According to DFT (PBEsol), cubic Laves phase LuAl2 in Fd-3m has an average DOS within approximately ±0.2 eV of the Fermi level of 0.589 states/eV per atom, a direction-averaged ωp of 4.160 eV and a ⟨ρλ⟩ (orientational average) of 13.94 10⁻¹⁶ Ω m².
At the WC level, ordered GaP₀.₅Sb₀.₅ in P3m1 shows an average DOS within approximately ±0.2 eV of the Fermi level of 0.058 states/eV per atom.
When Na (Im-3m) is measured, the shear modulus is 2.1 GPa (Voigt-Reuss-Hill average of measured elastic constants), the Young's modulus is 6.8 GPa (bcc), the C11 is 7.39 GPa (bcc, single crystal) and the C12 is 6.33 GPa (bcc). At the DFT (LDA) level, Na in Im3̄m shows an average DOS within approximately ±0.2 eV of the Fermi level of 0.434 states/eV per atom, an average electron speed at the Fermi level of 10.93 10⁵ m/s, a Hill shear modulus of 3.10 GPa, a VRH Young's modulus of 8.36 GPa, a C11 of 10.24 GPa and a C12 of 8.69 GPa.
According to DFT (PBEsol), hcp Zn in P63/mmc (remark: doubtful) has an average DOS within approximately ±0.2 eV of the Fermi level of 0.180 states/eV per atom.
At the DFT (PBEsol) level, D022 Al₃Ta in I4/mmm shows an average DOS within approximately ±0.2 eV of the Fermi level of 0.157 states/eV per atom, an average electron speed at the Fermi level of 3.502 10⁵ m/s, a direction-averaged ωp of 1.979 eV, a basal-plane Drude plasma energy ħω_p of 1.939 eV, a c-axis Drude plasma frequency of 2.059 eV and a ⟨ρλ⟩ (orientational average) of 49.52 10⁻¹⁶ Ω m².
At the LAK level, C15 Al₂Y shows an average DOS within approximately ±0.2 eV of the Fermi level of 0.535 states/eV per atom.
According to DFT (r2SCAN), Ge₂Si in Fm3̄m has an average DOS within approximately ±0.2 eV of the Fermi level of 0.463 states/eV per atom and an average electron speed at the Fermi level of 12.71 10⁵ m/s.
According to DFT (PBE), YB2 in P6/mmm (on the lattice of LuB2) has an average DOS within approximately ±0.2 eV of the Fermi level of 0.313 states/eV per atom and an average electron speed at the Fermi level of 5.966 10⁵ m/s.
As measured, unstrained Al (Fm-3m) has a plasma energy of 14.9 eV, a plasma energy of 14.98 eV and a product of resistivity and mean free path of 7.6 10⁻¹⁶ Ω m² (single crystal, by Fuchs' model, residual resistivity against thickness). As measured, unstrained Al (fcc, Fm-3m) has a plasma energy of 14.75 eV (optical). According to DFT (PBE), Al (+1.5% equibiaxial strain in (001), other strain components zero) has an average DOS within approximately ±0.2 eV of the Fermi level of 0.392 states/eV per atom, an average electron speed at the Fermi level of 14.97 10⁵ m/s, a direction-averaged ωp of 12.52 eV, a basal-plane Drude plasma energy ħω_p of 12.58 eV, a c-axis Drude plasma frequency of 12.38 eV and a ⟨ρλ⟩ (orientational average) of 4.949 10⁻¹⁶ Ω m².
At the DFT (PBEsol) level, WMoCSi in Pmm2 shows an average DOS within approximately ±0.2 eV of the Fermi level of 0.461 states/eV per atom, an average electron speed at the Fermi level of 3.984 10⁵ m/s, a Hill shear modulus of 111.8 GPa, a VRH Young's modulus of 294.1 GPa, a direction-averaged ωp of 4.336 eV and a ⟨ρλ⟩ (orientational average) of 12.67 10⁻¹⁶ Ω m².
At the DFT (LDA) level, Mo3Ni in Pm-3m shows an average DOS within approximately ±0.2 eV of the Fermi level of 0.802 states/eV per atom and an average electron speed at the Fermi level of 5.439 10⁵ m/s.
According to DFT (PBEsol), RhIrAgCu in P3m1 has an average DOS within approximately ±0.2 eV of the Fermi level of 0.913 states/eV per atom, an average electron speed at the Fermi level of 3.855 10⁵ m/s, a Hill shear modulus of 82.06 GPa, a VRH Young's modulus of 218.4 GPa, a C11 of 387.4 GPa and a C12 of 165.6 GPa.